DFT-PBEsol predicts that SrMg2P2O8 (space group P-3, trigonal) has a volume of 14.3 Å³ per atom. PET-OMAD-S (machine-learned potential) predicts that KAgC2N2 (space group R-3m, rhombohedral) (-3% [1-100] uniaxial strain) has a volume of 23.1 Å³ per atom. Measurements on unstrained KAgC2N2 (P-31c) find a volume of 23.02 Å³/atom (diffraction). DFT (r2SCAN) predicts that TiCo4Ge3 (space group I4/mmm, tetragonal) (remark: doubtful) has a volume of 12.2 Å³ per atom. hybrid DFT (HSE06) predicts that Sr2IrCd2 (space group C2/m, monoclinic) has a volume of 29.0 Å³ per atom. DFT-PBEsol gives Ti2MoPt (space group P4/mmm, tetragonal) a volume of 15.2 Å³ per atom. MACE-MPA-0 (machine-learned potential) gives La3In2Ga (space group P-3m1, trigonal) (under biaxial strain of +0.8% in the (11-20) plane) a volume of 29.9 Å³ per atom. DFT (r2SCAN) gives grumiplucite (HgBi2S4) a volume of 26.2 Å³ per atom. Experimentally, HgBi2S4 (C2/m) has a volume of 25.32 Å³/atom (diffraction). BLYP predicts that CaAu2Sn7 (space group I4/mmm, tetragonal) has a volume of 29.3 Å³ per atom. DFT-PBEsol predicts that K2TiN2 (space group P-3m1) (+2.4% biaxial strain in the (0001) plane) has a volume of 18.7 Å³ per atom. PET-OMAD-S (machine-learned potential) gives B2 TaRu (space group Pm-3m, cubic) (external pressure of 1.5 GPa) a volume of 15.4 Å³ per atom. Measurements on TaRu (Pm-3m) at ambient pressure find a volume of 16.19 Å³/atom (diffraction). GFN1-xTB (tight binding) gives Pb2Se3 (space group R-3c, rhombohedral) a volume of 27.5 Å³ per atom. r2SCAN+rVV10 predicts that IrCo4Al5 (space group P4/mmm) has a volume of 11.7 Å³ per atom. DFT-PBEsol predicts that CoGe2 (space group Cmce, orthorhombic) (-2% [100] uniaxial strain) has a volume of 13.9 Å³ per atom. r2SCAN+D3(BJ) predicts that PdNb2Se6 (space group C2/m, monoclinic) (under biaxial strain of -1.5% in the (100) plane) has a volume of 21.6 Å³ per atom. hybrid DFT (HSE06) gives cubic perovskite KMnCl3 (under biaxial strain of -3% in the (111) plane) a volume of 24.7 Å³ per atom. DFT (LDA) predicts that Ba2TlNbO6 (space group R-3) has a volume of 14.5 Å³ per atom. HISS predicts that Ba3CaTi4O10 (space group I4/mmm) has a volume of 13.8 Å³ per atom. rigid-ion Morse (force field) predicts that cubic BaZrO3 (initial space group P4/mbm) has a volume of 14.8 Å³ per atom. Experimentally, it has a volume of 14.73 Å³/atom (diffraction). DFT-PBEsol gives Sr2Y2CuAgO8 (space group Amm2, orthorhombic) a volume of 12.9 Å³ per atom. vdW-DF3-opt2 gives KAgF2 (space group Pmma) a volume of 16.4 Å³ per atom. DFT-PBEsol predicts that CaRhAs (space group P2_13, cubic) (external pressure of 4 GPa) has a volume of 20.3 Å³ per atom. DFT-PBEsol predicts that W3Mo3Pt2 (space group P-4m2) (+2.4% biaxial strain in the (001) plane) has a volume of 15.5 Å³ per atom. DFT (r2SCAN) gives Nb7Sn (space group I4/mmm, tetragonal) a volume of 18.5 Å³ per atom. DFT (r2SCAN) gives NbNi2Al8 (space group Immm, orthorhombic) (under biaxial strain of +1.5% in the (100) plane) a volume of 15.0 Å³ per atom.